Computed values

monoclinic Pd₂PtCoSi₄ [Pm] (uniaxially strained by +2% along [010]) was studied in DFT (PBEsol), where its a equals 5.359 Å, its unit cell dimension b equals 3.501 Å, its c-axis lattice parameter equals 5.912 Å, its crystal density equals 8.670 g/cm^3, its average nearest-neighbor distance equals 2.354 Å and its shortest Si–X distance (X in the first shell) equals 2.312 Å.

Within DFT-LDA, w-InN is found to have a lowest Γ-point phonon frequency excluding acoustic modes (imaginary reported as negative) of 78.24 cm⁻¹.

hexagonal Ga₂Ce [P6/mmm] was studied in DFT (PBEsol), where its spin polarization ratio near the Fermi energy equals 64.08 % and its max. atomic spin moment ms equals 0.389 μ_B.

Within DFT (PBEsol), BaEu3O4 [Pm-3m] is found to have a max. atomic spin moment ms of 6.721 μ_B.

tetragonal NbScO₄ [P4̄m2] was studied in GW (G0W0@PBE), where its computed minimum direct energy gap equals 3.190 eV. Experiment gives NbScO4 (P2/c) an optical gap of 4.8 eV (from a fit with excitons, not a Tauc plot, at room temperature, by diffuse reflectance, on a powder).

monoclinic Re₂N₃F₃ [C2] was studied in DFT (PBE) (remark: doubtful: it includes the strain energy of another functional's geometry), where its ΔHf equals -0.86 eV per atom.

trigonal ordered Ga₀.₅Al₀.₅Sb [P3m1] was studied in PBE+D3(BJ) (remark: without LO-TO splitting), where its highest optical phonon frequency at Γ equals 325 cm⁻¹.

Within r2SCAN meta-GGA, SnSiO4 [Pmma] is found to have a cell volume per atom of 22.1 A^3/atom.

Within DFT (PBEsol), monoclinic Ni₃PtSi₄ [Pm] (-1.5% (001) biaxial strain) is found to have a distance from Pt to its farthest first-shell neighbor of 2.767 Å and an ε⊥ (normal to the (001) plane) of 1.556 %.

Within DFT (PBEsol), monoclinic VNiAsO₆ [Cc] (remark: doubtful) is found to have a hole effective mass mh* harmonically averaged over directions of 7.092 m_e.

Within DFT (PBEsol), monoclinic Ni₂Co₄Ru [Cm] (-0.8% (010) biaxial strain) is found to have a net spin moment of 1.00 μB/atom.

monoclinic Sn₄GeSi₇ [Cm] (uniaxially strained by +2% along [010]) was studied in r2SCAN meta-GGA, where its DOS near EF (about ±0.4 eV) equals 0.084 states/eV per atom, its total energy per atom referenced to zero strain equals 3.030 meV/atom and its stress along the uniaxial loading direction (positive for tension) equals 2.057 GPa.

Within DFT (PBEsol), Mo [Im-3m] is found to have a DOS near EF (about ±0.2 eV) of 0.621 states/eV per atom, a ⟨vF⟩ of 7.932 10⁵ m/s, a G_Hill of 127.7 GPa, a Hill-averaged Young's modulus of 332.2 GPa, an elastic tensor component C11 of 491.8 GPa and an elastic tensor component C12 of 171.4 GPa. Measurements on Mo (Im-3m) find a shear modulus of 122.9 GPa, a Young's modulus of 329 GPa (fibre), a C11 of 464 GPa (bcc) and a C12 of 176 GPa (single crystal, 293 K, ultrasonic).

L10 NiCu [P4/mmm] (-0.5% uniaxial strain along [110]) was studied in DFT-LDA, where its a equals 2.436 Å, its c-axis lattice parameter equals 3.514 Å, its crystal density equals 9.733 g/cm^3, its average nearest-neighbor distance equals 2.436 Å, its shortest Ni–X distance (X in the first shell) equals 2.436 Å and its distance from Ni to its farthest first-shell neighbor equals 2.465 Å.

orthorhombic Ni₃CoSi₈ [Pmmm] (uniaxially strained by +1.2% along [001]) was studied in MACE-MPA-0 (machine-learned potential), where its total energy per atom referenced to zero strain equals 0.983 meV/atom and its stress along the uniaxial loading direction (positive for tension) equals 1.974 GPa.

Within rev-vdW-DF2, tetragonal SnSrF₄ [P4/nmm] is found to have a hole effective mass mh* harmonically averaged over directions of 2.251 m_e.